Calculated properties

Experiment gives AgInTe2 (I-42d) a volume of 33.02 Å³/atom (diffraction). When AgInTe2 (silver indium telluride) (Pna21) is calculated with r2SCAN, the volume is 34.1 Å3/atom.

We ran r2SCAN on Pb2TiZrO6 (Pmm2) and found that its volume is 13.8 Å3/atom.

When LiAg3Cl4 (I-42m) is calculated with PBEsol, the volume is 24.1 Å3/atom.

When H4In4KRb3Sb4 (R3m) is calculated with r2SCAN, the volume is 30.5 Å3/atom.

We ran PBEsol on Ga3Ge2PtSc2Y (Amm2) and found that its volume is 17.9 Å3/atom.

We ran LDA on Cl2O9Pb2Ti4 (C2/m) and found that its volume is 13.9 Å3/atom.

When ordered Si2Se0.5S0.5 (P-1) is calculated with rev-vdW-DF2 (remark: doubtful: it relaxed to a cell whose proportions differ from the given one's by over 8%), the volume is 22.1 Å3/atom.

Measurements on LuTaO4 (P2/c) find a volume of 11.92 Å³/atom (diffraction). We ran PBEsol on LuTaO4 (lutetium tantalum oxide) (C2/m) and found that its volume is 14.6 Å3/atom.

We ran PET-OMat-S (machine-learned potential) on MnFeSi (P-62m) and found that its volume is 12.1 Å3/atom.

When Hf2TaNbN2 (P4mm) is calculated with HSE06, the volume is 14.1 Å3/atom.

We ran PBEsol on Ba2AgLiTe2F2 (P-4m2) and found that its volume is 24.0 Å3/atom.

When Nb5Au intermetallic (Cmmm) is calculated with PBEsol, the volume is 17.3 Å3/atom.

When GePSbZn (I212121) is calculated with optB88-vdW, the volume is 25.3 Å3/atom.

When RbScTe2 (rubidium scandium telluride) (P63/mmc) is calculated with HSE06, the volume is 34.2 Å3/atom.

When Ba3Lu2O6 (I4/mmm) is calculated with r²SCAN+rVV10, the volume is 17.8 Å3/atom.

When As4Ca3P2Sr3 (P-62m) is calculated with HSE06, the volume is 27.9 Å3/atom.